DFT results

CuGaGeSiP4 (space group I-4); r2SCAN+rVV10; mass density: 3.97 g/cm^3; decomposition energy (negative if stable): 2 meV atom⁻¹; E_coh: 4.08 eV atom⁻¹
rhombohedral Zr3Tl2C2 (space group R-3m, rhombohedral); a learned potential, on slabs that it relaxed and DFT didn't; average surface energy of the equilibrium crystal shape from slabs relaxed with a machine-learned potential rather than DFT: 1.34 J m⁻²; fractional contribution of the dominant facet family to the Wulff surface area, using MLFF-relaxed rather than DFT-relaxed slabs: 42 %; flatness of the Wulff construction from slabs optimized with a machine-learned interatomic potential and not with DFT: 1.72; elongation of the Wulff construction from slabs optimized with a machine learning interatomic potential but not with DFT: 1; sphericity of the equilibrium crystal shape from slabs relaxed with a machine-learning potential rather than DFT: 0.84
(010)-oriented monoclinic MgBeSi2N4 surface (space group Pc, monoclinic); r²SCAN; E_surf: 2.3 J m⁻²
trigonal Li5Hf3N6 (space group P31m, trigonal); r²SCAN; K0: 145 GPa
CdAs2O6 (space group P-31m), (10-11) surface; r2SCAN+rVV10; E_surf: 1.1 J m⁻²
Mg15V2O18 (space group C2/m); r2SCAN+U (on a learned potential's structures, which DFT didn't relax again where its forces were small, with any size correction from that potential's own relaxations); diffusion barrier of interstitial copper along the most favourable path: 3.43 eV
hexagonal CoNiSn (space group P63/mmc, hexagonal); r²SCAN; highest magnetic moment on any atom: 1.66 Bohr magnetons; magnetisation μ0M: 0.00 T; abs(P(EF)): 0.00 %; energetic preference for ferromagnetism over the lowest-lying alternative ordering: -54 meV per magnetic atom
Bi2Zr2O7 (space group Fd-3m); HSEsol; calculated smallest direct gap: 3.91 eV; mass density: 7.91 g/cm^3; decomposition energy (negative if stable): 81 meV atom⁻¹; vs experiment: Bi2Zr2O7 (defect fluorite, Fm-3m): band gap 2.27 eV (powder, UV-Vis-NIR diffuse reflectance)
trigonal hydroxymagnesium bromide (space group P3m1, trigonal); r²SCAN; modulus of rigidity: 20 GPa; Young's modulus: 52 GPa
rhombohedral NaTaB3 (space group R-3m, rhombohedral); r2SCAN+rVV10; modulus of rigidity: 58 GPa; Young's modulus: 146 GPa
hexagonal PtGa (space group P63/mmc, hexagonal); r²SCAN; ΔHf: -0.6 eV atom⁻¹; vs experiment: PtGa (P213): formation enthalpy -0.594 eV per atom (give or take 0.024, by direct synthesis calorimetry)
trigonal SrMg2Cl6 (space group P-31m, trigonal); r²SCAN; ΔHf: -2.4 eV atom⁻¹
monoclinic Ba32Y16CuO48F15 (space group Cm, monoclinic); r²SCAN; mass density: 5.47 g/cm^3; decomposition energy (negative if stable): 15 meV atom⁻¹; E_coh: 5.95 eV atom⁻¹
Mn11Ta4O21 (space group P-3c1); r2SCAN+U; ΔHf: -2.5 eV atom⁻¹
(11-21)-oriented hexagonal CaNi2Zn3 surface (space group P6/mmm, hexagonal), ISPIN = 1; r²SCAN; vacuum work function: 3.7 eV
orthorhombic TiCu4In5 (space group Cmmm, orthorhombic); r²SCAN; volume per atom: 18 A^3/atom
orthorhombic Y2PtTe2 (space group Pnma, orthorhombic); r2SCAN+rVV10; volume per atom: 27 A^3/atom
(0001)-oriented hexagonal barium diselenide surface (space group P63/mmc, hexagonal); HSE06, as a correction to r2SCAN+rVV10 (remark: the crystal distorts in a learned potential); HSE06-calculated ionization energy (IE): 5.43 eV; electron affinity χ of the lowest-energy surface calculated with HSE06: 2.98 eV
TlPb2Cl5 (space group P21/c); r2SCAN+rVV10; volume per atom: 27 A^3/atom; vs experiment: volume 27.68 Å³/atom (diffraction)
trigonal Ba3Nb2VO9 (space group P-3m1, trigonal); r²SCAN; modulus of rigidity: 98 GPa; Young's modulus: 241 GPa
CrB-type YCo; r²SCAN; volume per atom: 21 A^3/atom
BiIn2O3F3 (space group P21/c), (131) surface, another cut; r2SCAN+rVV10; E_surf: 0.8 J m⁻²
monoclinic BaSc2Zr2C3 (space group P21/m, monoclinic); r²SCAN; surface energy γ of the lowest-energy face in its most stable termination: 0.34 J m⁻²; Φ (lowest-energy face, lowest-energy termination): 2.75 eV
orthorhombic CsLiO (space group Cmce, orthorhombic); HSE; calculated energy band gap: 2.4 eV